Simulation summary

1. Ta2GeO6 [Cc], sulfur substituting for oxygen (SO) (site 4 of 6), 1/24 substitution: hybrid DFT (HSE06) lattice constant a 17.16 Å, lattice constant b 4.937 Å, lattice constant c 5.614 Å, mean distance from the doped site to its 3 nearest neighbours 2.372 Å, change in volume per atom 4.155 %
2. Mg2Pd9In [P4/mmm]: DFT (r2SCAN) lattice constant a 3.978 Å, lattice constant c 11.73 Å
3. Tl5F3Br2 [C2/m]: DFT (PBEsol) lattice constant a 14.82 Å, lattice constant b 4.281 Å, lattice constant c 9.860 Å, β of the conventional cell 116.8 °
4. CsCdN3O6 [R3]: hybrid DFT (HSE06) lattice constant a 7.818 Å, lattice constant c 9.495 Å; vs experimental value: a = 7.72 Å (powder X-ray diffraction)
5. Sc6NiGa2 [P-62m]: DFT (r2SCAN) lattice constant a 7.811 Å, lattice constant c 3.476 Å
6. CaTiO3 [Imma]: DFT (r2SCAN) lattice constant a 5.422 Å, lattice constant b 7.601 Å, lattice constant c 5.431 Å
7. Ga5Al3N5P3 [P3m1], germanium substituting for gallium (GeGa) (site 4 of 5), 1/15 substitution: DFT (r2SCAN) lattice constant a 3.405 Å, lattice constant c 22.63 Å, mean distance from the doped site to its 4 nearest neighbours 2.154 Å, change in volume per atom 0.585 %
8. Ag3AsS4 [Pmn21]: DFT (r2SCAN) lattice constant a 7.809 Å, lattice constant b 6.982 Å, lattice constant c 6.606 Å, density 4.857 g/cm³, mean distance to the nearest neighbour 2.317 Å, mean distance from Ag to its 4 nearest neighbours 2.555 Å; vs experimental value: a = 7.801, b = 6.973, c = 6.567 Å (diffraction, on the paper's own axes)
9. MgS2 [Pa-3]: hybrid DFT (HSE06) lattice constant a 6.091 Å, density 2.599 g/cm³, mean distance to the nearest neighbour 2.243 Å, shortest distance between two atoms 2.070 Å
10. HgBi2 [P-3m1]: DFT (r2SCAN) lattice constant a 4.509 Å, lattice constant c 5.780 Å, density 10.09 g/cm³, mean distance to the nearest neighbour 3.168 Å, shortest distance between two atoms 3.094 Å
11. ScHf2Pt2 [P4/mbm], magnesium substituting for scandium (MgSc), 1/6 substitution: DFT (r2SCAN) lattice constant a 7.561 Å, lattice constant c 3.396 Å, mean distance from the doped site to its 14 nearest neighbours 3.177 Å, change in volume per atom -0.369 %
12. Cr3Fe3GeAs2 [P31m]: DFT (PBEsol) lattice constant a 5.894 Å, lattice constant c 3.675 Å
13. Ni3O8 [R-3]: DFT (r2SCAN) (remark: not the ground state) lattice constant a 6.612 Å, lattice constant c 7.949 Å
14. ordered Sn0.75Ge0.25Se [Pm], bismuth substituting for selenium (BiSe) (site 1 of 4), 1/16 substitution: r2SCAN+rVV10 lattice constant a 4.561 Å, lattice constant b 4.049 Å, lattice constant c 11.50 Å, mean distance from the doped site to its 3 nearest neighbours 2.909 Å, change in volume per atom 0.992 %
15. Li4CaSb2 [R-3m], cadmium substituting for lithium (CdLi) (11-fold site), 1/28 substitution: DFT (r2SCAN) lattice constant a 4.661 Å, lattice constant c 24.45 Å, mean distance from the doped site to its 11 nearest neighbours 3.060 Å, change in volume per atom 0.179 %
16. Sn3Ge2Si7 [Cm], aluminum substituting for tin (AlSn) (next to 3 Si and 1 Sn), x_Al = 11.1%: DFT (r2SCAN) lattice constant a 13.44 Å, lattice constant b 3.981 Å, lattice constant c 11.62 Å, mean distance from the doped site to its 4 nearest neighbours 2.508 Å, change in volume per atom -1.170 %